DFT results

| Crystal | Space group | System | Method | Result | measured |
|---|---|---|---|---|---|
| scheelite-type BaMoO4 | I41/a | - | r²SCAN+rVV10 | ρ_calc 5.00 g/cm3; formation energy ΔEcp relative to the most competing phases -92 meV atom⁻¹; cohesive energy (E_coh) 6.06 eV/atom | density 4.975 g/cm³ (scheelite) |
| Ti5Cu3 | P4/mmm, No. 123 | (103) face | r2SCAN | surface energy γ 2.08 J m⁻² | - |
| V4GaC3 | P63/mmc, No. 194 | - | PBEsol | net magnetic moment μ 0.00 μB/atom | - |
| MoMnAs2 | P21/m | (101) surface | r2SCAN | H2O adsorption energy ΔE_ads in the molecular state from r2SCAN -0.66 eV | - |
| Mg2GaSbO6 | R3, No. 146 | (2-1-16) face | r2SCAN | surface energy γ 1.63 J m⁻² | - |
| La2ZrO5 | Pnma, No. 62 | - | r²SCAN+rVV10 | bulk modulus B0 122 GPa | - |
| GaTi8N4 | I4/m, No. 87 | (130) face | r2SCAN | surface energy γ 2.24 J m⁻² | - |
| MnFe3Al4 | P4/mmm, No. 123 | (001) face | r2SCAN | surface energy γ 2.32 J m⁻² | - |
| Sc3SiN | P4/mbm, No. 127 | - | r2SCAN | bulk modulus B0 123 GPa | - |
| V2CP MAX phase | - | - | r2SCAN | theoretical E_gap 0.00 eV | - |
| Ba2SrWO6 | C2/m, No. 12 | - | G0W0@r²SCAN, before the exciton | theoretical G₀W₀ quasiparticle gap (excitonic effects neglected) 4.81 eV | - |
| PrRh2P2 | P4/nmm | - | r2SCAN | ρ_calc 8.14 g/cm3; formation energy ΔEcp relative to the most competing phases 8 meV atom⁻¹; DOS at the Fermi level 0.46 per eV per atom | - |
| LiScS2 | R-3m | - | r2SCAN | theoretical E_gap 1.88 eV | - |
| kagome FeSn | - | (20-21) face | r2SCAN | surface energy γ 1.11 J m⁻² | - |
| BaPt2Al | Pnma, No. 62 | - | r2SCAN | ρ_calc 10.55 g/cm3; cohesive energy (E_coh) 5.10 eV/atom; DOS at the Fermi level 0.348 per eV per atom | - |
| stage-2 LiC12 | - | - | r²SCAN+D4 | net magnetic moment μ 0.00 μB/atom | - |
| Ti4BN2 | P-1, No. 2 | - | r2SCAN | shear modulus 131 GPa; Young's modulus E 328 GPa | - |
| BaBrCl | P4/nmm, No. 129 | - | r²SCAN+rVV10 | bulk modulus B0 33 GPa | - |
| ZrP2O7 | Pa-3 | - | r2SCAN | shear modulus 51 GPa; Young's modulus E 136 GPa | shear modulus 35 GPa (ceramic, about 96% dense, pressureless sintered), Young's modulus 87 GPa (ceramic, about 96% dense, pressureless sintered) |
| Mg3Nb2O8 | C2/m | - | NEVPT2 | Ni²⁺ ³T_2 absorption band energy 1.013 eV; E(³T_1(F)) of Ni²⁺ 1.73 eV; energy of the ³T_1(³P) absorption band of Ni²⁺ 3.33 eV | - |
| LaYO2(O2) | Cm, No. 8 | start: r²SCAN | GW (G0W0@r²SCAN) | theoretical E_gap 6.07 eV | - |
| K3Ca2BiO6 | C2/m, No. 12 | - | r2SCAN | heat of formation -2.08 eV/atom | - |
| InGeTe | R-3m, No. 166 | orbitals: Ge In Te | r²SCAN+rVV10 | Te p-orbital character of the CBM in the freestanding monolayer 9 % | - |
| LaTeI | Pmmn, No. 59 | - | an estimate of Ce³⁺'s light (r²SCAN+U ΔSCF and a learned potential's force constants) | estimated Stokes shift of the Ce³⁺ emission 0.19 eV; predicted full width at half maximum of each of the two Ce³⁺ emission sub-bands at 300 K 167 meV | - |
| NiCu4Al5 | C2/m, No. 12 | (10-1) face, nonmagnetic calculation | r2SCAN | surface energy γ 1.55 J m⁻² | - |
| CsAlSe2 | C2/c, No. 15 | - | G0W0 with spin-orbit coupling | theoretical E_gap 4.84 eV | - |
| NaRu2GeN | Cmcm, No. 63 | neutral v_{N}, N-rich | r2SCAN | E_f 2.24 eV | - |
| SnGe4O9 | C2, No. 5 | - | G0W0@r²SCAN, before the exciton | theoretical G₀W₀ quasiparticle gap (excitonic effects neglected) 5.72 eV | - |
| Fe4Ni | Fmmm, No. 69 | (011) face | r2SCAN | surface energy γ 2.46 J m⁻² | - |
| Sc3Bi2Te | P-62m, No. 189 | - | r²SCAN+rVV10 | average surface energy of the equilibrium crystal shape 1.00 J m⁻²; Wulff area ratio A_{hkl}/A_total for the dominant form 50 %; flatness of the Wulff construction 1; elongation of the Wulff polyhedron 1.06; sphericity of the Wulff shape 0.95; E_form (5 nm NP) -0.837 eV/atom | - |
| La5Te7 | P-1, No. 2 | - | r²SCAN+rVV10 | ρ_calc 5.60 g/cm3; formation energy ΔEcp relative to the most competing phases 80 meV atom⁻¹; cohesive energy (E_coh) 5.02 eV/atom; DOS at the Fermi level 0.34 per eV per atom | - |
| KBa2Bi3O9 | P-3m1 | - | r2SCAN | heat of formation -1.77 eV/atom | - |